First-principles data

When cubic Gd3Co3C (space group Fd-3m) is calculated with PBE+U, the cell volume per atom is 18.3 Å³ per atom.

We ran PET-OMAD-S (machine-learned potential) on orthorhombic WPN3 (space group Amm2) (+2% (010) biaxial strain) and found that its cell volume per atom is 13.7 Å³ per atom.

We ran PBE+U on monoclinic SrCoAsO5 (space group C2) and found that its cell volume per atom is 14.7 Å³ per atom.

When tetragonal ordered Sc0.5Al0.5N (space group P4/mmm) is calculated with GGA-PBE, the cell volume per atom is 10.2 Å³ per atom.

When Ca6P3Br2Cl (space group P31m) is calculated with vdW-DF2, the cell volume per atom is 31.2 Å³ per atom.

We ran GGA-PBE on monoclinic ordered Mg0.875Zn0.125O (space group P2/m) (at 1.5 GPa) and found that its cell volume per atom is 9.6 Å³ per atom.

We ran PET-OMAD-S+D3(BJ) (machine-learned potential) on rhombohedral KNO3 (potassium nitrate) (space group R3m) (+1% uniaxial deformation along [1-100]) and found that its cell volume per atom is 14.5 Å³ per atom. Experimentally, unstrained KNO3 (R3m) has a volume of 15.04 Å³/atom (123 K, diffraction).

We ran SevenNet-0 (machine-learned potential) on cubic In2Os2O7 (space group Fd-3m) and found that its cell volume per atom is 11.9 Å³ per atom.

When B20 RuGe (space group P213) (at 3 GPa) is calculated with GGA-PBE, the cell volume per atom is 14.4 Å³ per atom.

When trigonal ordered Si0.5Ge0.5 (space group P3m1) (-2% uniaxial deformation along [0001]) is calculated with PET-OMAD-S (machine-learned potential), the cell volume per atom is 21.0 Å³ per atom.

We ran r²SCAN on tetragonal Hf2SnSiO8 (space group I-4m2) (+2% (001) biaxial strain) and found that its cell volume per atom is 12.2 Å³ per atom.

We ran PET-MAD-S 1.6 (machine-learned potential) on WC-type niobium mononitride (+2% uniaxial deformation along [0001]) and found that its cell volume per atom is 11.1 Å³ per atom. In experiments on unstrained NbN (P-6m2), the volume is 10.44 Å³/atom (diffraction).

When Li5Cl4Br (space group Immm) (+2.4% biaxial strain in the (010) plane) is calculated with CHGNet 0.3.0+D3(BJ) (machine-learned potential), the cell volume per atom is 17.3 Å³ per atom.

We ran LDA on trigonal LiGaSSe (space group P3m1) (-1% (0001) biaxial strain) and found that its cell volume per atom is 19.6 Å³ per atom.

We ran GFN1-xTB (tight binding) on trigonal ordered NbS1.5Se0.5 (space group P3m1) (+1% (0001) biaxial strain) and found that its cell volume per atom is 16.8 Å³ per atom.

We ran GGA-PBEsol on spinel CuRh2Se4 (+1% (110) biaxial strain) and found that its cell volume per atom is 19.2 Å³ per atom.

When KTiPBr (space group R3m) is calculated with LDA, the cell volume per atom is 22.5 Å³ per atom.

When α-aluminium arsenate is calculated with SevenNet-l3i5+D3(BJ) (machine-learned potential), the cell volume per atom is 13.7 Å³ per atom. In the lab, AlAsO4 (P3221) shows a volume of 13.63 Å³/atom (293 K, diffraction).

We ran MACE-MPA-0 (machine-learned potential) on trigonal SiC (silicon carbide) (space group P3m1) and found that its cell volume per atom is 10.6 Å³ per atom. When SiC (R3m) is measured, the volume is 10.36 Å³/atom (diffraction).

When cubic Ba2TiSiO6 (space group Fm-3m) is calculated with GGA-PBEsol, the cell volume per atom is 11.6 Å³ per atom.

We ran SevenNet-l3i5 (machine-learned potential) on orthorhombic FeCo3 (space group Pmm2) (-3% (010) biaxial strain) and found that its cell volume per atom is 10.5 Å³ per atom.

We ran GGA-PBEsol on hexagonal TaN (tantalum mononitride) (space group P-62m) (+2% (0001) biaxial strain) and found that its cell volume per atom is 11.6 Å³ per atom. Experiment gives unstrained TaN (P-62m) a volume of 11.34 Å³/atom (diffraction).

When orthorhombic TiSO5 (space group Pnma) (-2% uniaxial deformation along [010]) is calculated with CHGNet 0.3.0 (machine-learned potential), the cell volume per atom is 14.0 Å³ per atom. Experiment gives unstrained TiSO5 (Pnma) a volume of 12.95 Å³/atom (298 K, diffraction).

When trigonal YMoSe3 (space group P3m1) is calculated with PBE+D3(BJ), the cell volume per atom is 25.7 Å³ per atom.